DFT results

LDA gives monoclinic Cu$_2$ZnICl$_3$ in Cm, monoclinic a Cu$_2$ZnI$_4$–Cu$_2$ZnCl$_4$ mixing energy (P$\bar{4}$2m endmembers as reference) of 14.99 meV atom⁻¹.

LDA predicts that orthorhombic AgCuO$_2$ in Pmna, orthorhombic (remark: doubtful: it includes the strain energy of another functional's geometry) has a total energy with respect to the Pmmm structure of 22.36 meV atom⁻¹.

PBEsol predicts that Ca4LaYN4 in P2/m has an average volume per atom of 20.5 Å³ per atom.

r2SCAN gives Ag2LaAs2 in P-3m1 an electron-phonon resistivity at 300 K of 25.8 uOhm cm.

PBEsol gives monoclinic Ga$_3$NSbAs in Cc, monoclinic a B$_0$ of 78 GPa.

MS0 predicts that K2CaIBr3 in Cm has an average volume per atom of 35.9 Å³ per atom.

LAK gives fergusonite lutetium orthoniobate a theoretical bandgap energy of 4.20 eV.

LDA gives rhombohedral Cu$_5$Sn in R32, rhombohedral a frequency of the lowest Γ-point optical mode (negative values denote imaginary frequencies) of 79.14 cm-1.

HSE06 predicts that tetragonal MnPt$_8$ in I4/mmm, tetragonal (remark: doubtful) has an average volume per atom of 15.1 Å³ per atom.

HSE06 gives monoclinic GaAlSb$_2$ in P2/m, monoclinic a theoretical bandgap energy of 0.43 eV.

PET-OMat-S (machine-learned potential) gives tetragonal LaScAl$_2$ in P4/mmm, tetragonal a B$_0$ of 61 GPa.

SOGGA11 gives cubic HfPdCu$_4$ in F$\bar{4}$3m, cubic an electronic DOS in a window of about ±0.2 eV centered on the Fermi energy of 0.533 states/eV per atom.

Measurements on SrSnO3 (Pnma) find a volume of 13.13 Å³/atom (diffraction). r²SCAN+D3(BJ)-ATM gives orthorhombic strontium tin oxide (SrSnO$_3$) in Cmcm, orthorhombic an average volume per atom of 13.1 Å³ per atom.

r2SCAN predicts that Lu3O4Br in P4/mmm has a volumetric mass density of 8.549 g/cc, an average nearest-neighbour interatomic distance of 2.311 Å, an a-axis length of 3.828 Å, a c of 8.864 Å and a mean radius of the first coordination shell around the lutetium site of 2.226 Å.

PET-MAD-S 1.6 (machine-learned potential) predicts that YAu2Al in Fm-3m has an average volume per atom of 19.7 Å³ per atom.

In the lab, Sc2RuIn (P4/mmm) at ambient pressure shows a volume of 19.23 Å³/atom (293 K, diffraction). HSE06 gives tetragonal Sc$_2$RuIn in P4/mmm, tetragonal (at 6 GPa) an average volume per atom of 18.3 Å³ per atom.

HSE06 predicts that tetragonal K$_2$ZrBr$_5$I in I4mm, tetragonal has an average volume per atom of 37.8 Å³ per atom.

HSE06 predicts that orthorhombic CdHgS$_2$ in Pmn2$_1$, orthorhombic (on the lattice of CdHgSe2) has a theoretical bandgap energy of 0.93 eV.

r2SCAN predicts that rhombohedral Mg$_3$ZnSn$_2$O$_8$ in R$\bar{3}$m, rhombohedral has an average volume per atom of 11.3 Å³ per atom.

HSE06 predicts that hexagonal Au$_2$B in P6$_3$/mmc, hexagonal (remark: without LO-TO splitting) has a highest Γ-point phonon frequency of 400 cm-1.

In experiments on GaTe (C2/m), the formation enthalpy is -78.8 kJ/mol (298 K, calorimetry). SOGGA gives rhombohedral gallium monotelluride (GaTe) in R3m, rhombohedral (remark: doubtful: it includes the strain energy of another functional's geometry) a heat of formation of -0.27 eV atom⁻¹.

r²SCAN-L gives orthorhombic Sr$_2$FeO$_3$ in Immm, orthorhombic a theoretical bandgap energy of 0.00 eV.

HSE06 gives In3O4I in P4/mmm (remark: doubtful: it includes the strain energy of another functional's geometry) a heat of formation of -1.14 eV atom⁻¹.

vdW-DF3-opt2 gives trigonal BaSrZn$_2$Ge$_2$ in P$\bar{3}$m1, trigonal (remark: doubtful: it includes the strain energy of another functional's geometry) a heat of formation of -0.58 eV atom⁻¹.